Calculations on LaZnSi in P-6m2 (+3% biaxial strain in the (0001) plane) with r2SCAN (remark: without LO-TO splitting) yield a highest zone-center phonon frequency of 278 cm-1. Calculations on CoNi₃In₄ in No. 229 with r2SCAN yield a density of 9.469 g/cm³, a mean distance to the nearest neighbour of 2.704 Å, a lattice constant a of 6.245 Å and a mean distance from the Co site to its 8 nearest neighbours of 2.704 Å. With PBEsol, we obtain for BeAg₂SnTe₄ in No. 121 a volume of 29.4 Å³/atom. Calculations on MgAl₂O₄ in No. 74 with PET-OMAD-S+D3(BJ) (machine-learned potential) yield a mean lattice thermal conductivity at 300 K of 49.16 W/(m K) and a mean lattice thermal conductivity at 300 K with a single isotope of each element of 50.17 W/(m K). In experiments on MgAl2O4 (spinel, Fd-3m), the thermal conductivity is 0.15 W/(cm K) (single crystal, 298 K). With CHGNet 0.3.0 (machine-learned potential), we obtain for CaC2-type BaO₂ (-1.5% [110] uniaxial strain) a volume of 17.3 Å³/atom. Experimentally, unstrained BaO2 (I4/mmm) has a volume of 16.52 Å³/atom (diffraction). With PBEsol, we obtain for Fr₂LuAgI₃Br₃ in No. 42 a hole mass (harmonic mean over directions) of 0.512 m_e and a highest zone-centre vibration of the computed cell of 165.5 cm⁻¹. With PET-MAD-S 1.6 (machine-learned potential), we obtain for Hf₃ZrCN₃ in No. 71 a shear modulus (Hill average) of 150.7 GPa, a Young's modulus (Hill average) of 370.9 GPa, a Poisson's ratio (Hill average) of 0.231, a longitudinal speed of sound in a polycrystal of 6.048 km/s, a transverse speed of sound in a polycrystal of 3.577 km/s and an elastic Debye temperature of 515.3 K. Calculations on Ti3Au in P4/mmm (+1% biaxial strain in the (001) plane) with HSE06 yield a volume of 17.2 Å³/atom. As measured, unstrained Ti3Au (Pm-3m) has a volume of 17.83 Å³/atom (diffraction). With PBEsol, we obtain for CsSbTe₂ in No. 166 (remark: doubtful) a mean electronic relative permittivity of 13.05 and a long-wavelength refractive index (mean over directions) of 3.613. With optPBE-vdW, we obtain for Sc₂Se₃ in No. 166 an elastic constant C13 of 10.34 GPa, an elastic constant C33 of 36.36 GPa, an elastic constant C44 of 8.14 GPa and a Poisson's ratio (Hill average) of 0.256. Calculations on Cs2NaIrCl6 in P-3m1 with PBEsol yield a volume of 29.6 Å³/atom. With PBEsol, we obtain for Y₃ScO₆ in No. 148 (under uniaxial strain of +2% in the [11-20] direction, other dimensions fixed) a lowest optical phonon at the zone centre (negative if imaginary) of 104.0 cm⁻¹, a mean electronic relative permittivity of 4.189 and a long-wavelength refractive index (mean over directions) of 2.047. With PBEsol, we obtain for Ta₂W₂Mo in No. 107 (under uniaxial strain of +3% in the [100] direction, other dimensions fixed) a lowest optical phonon at the zone centre (negative if imaginary) of 91.68 cm⁻¹. Calculations on Al5N2As3 in R3m with PBEsol (remark: without LO-TO splitting) yield a highest zone-center phonon frequency of 668 cm-1. With HSE06, we obtain for Mg₃ZnTe₄ in No. 25 a calculated band gap of 2.85 eV. Calculations on LaInSi2 in P-3m1 with LDA yield a volume of 22.4 Å³/atom.